Calculated properties

[HSE06 hybrid DFT] tetragonal Nb5In (space group P4/mmm), +1.2% biaxial strain in the (001) plane: calculated band-gap energy = 0.0 eV
[HSE06+D3] rhombohedral CaAgTeCl (space group R-3m) (remark: without LO-TO splitting): ω_max(Γ) = 224 cm-1
[DFT (PBEsol)] orthorhombic Al6AsSb5 (space group Pmm2): harmonic average of the effective mass of holes over crystal directions = 0.289 m_e, shear modulus (VRH average) = 30.37 GPa, polycrystalline Young's modulus (Hill) = 77.19 GPa, Poisson's ratio from the Hill-averaged bulk and shear moduli = 0.271, Vickers hardness (empirical model) = 4.586 GPa
[HSE06 hybrid DFT] monoclinic ordered Hg0.5Cd0.5S (space group Cm): softest optical mode frequency at q = 0 (negative if unstable) = 27.88 cm-1
[HSE06 hybrid DFT] trigonal AuSbAs (space group P3m1): near-Fermi-level density of states (DOS, window half-width ≈ 0.2 eV) = 0.364 states/eV per atom
[DFT (PBEsol)] La2Pt2Cd (space group C2/m): near-Fermi-level density of states (DOS, window half-width ≈ 0.4 eV) = 0.658 states/eV per atom, largest normal-mode wavenumber at the simulation cell's Brillouin-zone center = 158.6 cm-1
[DFT-LDA] orthorhombic KTe (space group Pbam), -0.8% biaxial strain in the (001) plane: strain energy per atom = 0.549 meV/atom, mean biaxial stress (tension positive) = -0.340 GPa
[HSE06 hybrid DFT] CaIrNiP2 (space group I-4m2): enthalpy of formation = -0.8 eV/atom
[DFT (PBEsol)] tetragonal CsCu4S3 (space group P4/mmm) (remark: doubtful): room-temperature resistivity = 87 μΩ·cm
[HSE06+D3] CdI2-type SnSe2, +2.25% shear strain between [11-20] and [0001]: calculated smallest direct gap = 1.953 eV, strain energy per atom = 0.249 meV/atom, tangential stress = 0.132 GPa [observed: unstrained SnSe2 (P-3m1): smallest direct gap 1.62 eV (optical measurement)]
[DFT (PBEsol)] rhombohedral V2CSn (space group R-3m) (remark: without LO-TO splitting): ω_max(Γ) = 711 cm-1
[PET-OMAD-S (machine-learned potential)] rhombohedral CaPbSSe (space group R3m): bulk elastic modulus = 51 GPa
[DFT (PBEsol)] monoclinic TaRh (space group P2/m): Poisson's ratio from the Hill-averaged bulk and shear moduli = 0.411, vL (polycrystal) = 4.584 km/s, transverse sound velocity vt of the polycrystalline aggregate = 1.778 km/s, Debye temperature derived from elastic moduli = 241.0 K
[r2SCAN+D3(BJ)] rhombohedral ordered In0.75Ga0.25Se0.75S0.25 (space group R3m), at 1 GPa: dilatation ΔV/V = -3.290 %
[r2SCAN+D3(BJ)] tetragonal Au2TiAl (space group P4/mmm): near-Fermi-level density of states (DOS, window half-width ≈ 0.2 eV) = 0.464 states/eV per atom, spin polarization near EF = 17.30 %, largest single-site spin moment (m_max) = 0.938 μ_B
[MACE-MPA-0 (machine-learned potential)] tetragonal ZrCoGe (space group P4/nmm): mean atomic volume = 16 A^3/atom